PBEsol predicts that tetragonal YAlO$_{2}$S (P4mm, no. 99) ((001) biaxial strain, ε = -3.6%) has a cell volume per atom of 14 Å3/atom. r2SCAN+D3(BJ)-ATM gives triclinic C$_{7}$H$_{6}$ClN$_{3}$O$_{4}$S$_{2}$ (P1, no. 1) ((001) biaxial strain, ε = +0.5%) a cell volume per atom of 11 Å3/atom. When unstrained C7H6ClN3O4S2 (P1) is measured, the volume is 11.34 Å³/atom (130 K, diffraction). PBEsol predicts that Sr2Zn3Ga4Si (P-4m2) (+0.8% biaxial strain in the (001) plane) has a cell volume per atom of 20 Å3/atom. PBEsol predicts that tetragonal LuCr$_{2}$Ga$_{2}$ (I4/mmm, no. 139) has a cell volume per atom of 16 Å3/atom. vdW-DF2 predicts that cubic Sc$_{3}$Al (Pm$\bar{3}$m, no. 221) has a cell volume per atom of 22 Å3/atom. optPBE-vdW predicts that Au2ZnGa3 (Pn-3m) has a cell volume per atom of 20 Å3/atom. mBEEF gives RhAgNiAl5 (P3m1) (at 2 GPa) a cell volume per atom of 15 Å3/atom. r2SCAN gives rhombohedral SrCaLa$_{2}$CoTe$_{2}$O$_{12}$ (R3, no. 146) a cell volume per atom of 13 Å3/atom. rSCAN gives hexagonal RbSc$_{2}$TlSe$_{4}$ (P$\bar{6}$m2, no. 187) a cell volume per atom of 27 Å3/atom. optB86b-vdW gives D022 Ni$_{3}$Al a cell volume per atom of 11 Å3/atom. PBEsol predicts that tetragonal RhPdIn$_{2}$ (P4/mmm, no. 123) (P4/mmm ordered phase, 67% dissimilar pairs) has a cell volume per atom of 17 Å3/atom. PET-OMat-S (machine-learned potential) predicts that orthorhombic La$_{4}$PdPtN$_{4}$ (Cmmm, no. 65) has a cell volume per atom of 18 Å3/atom.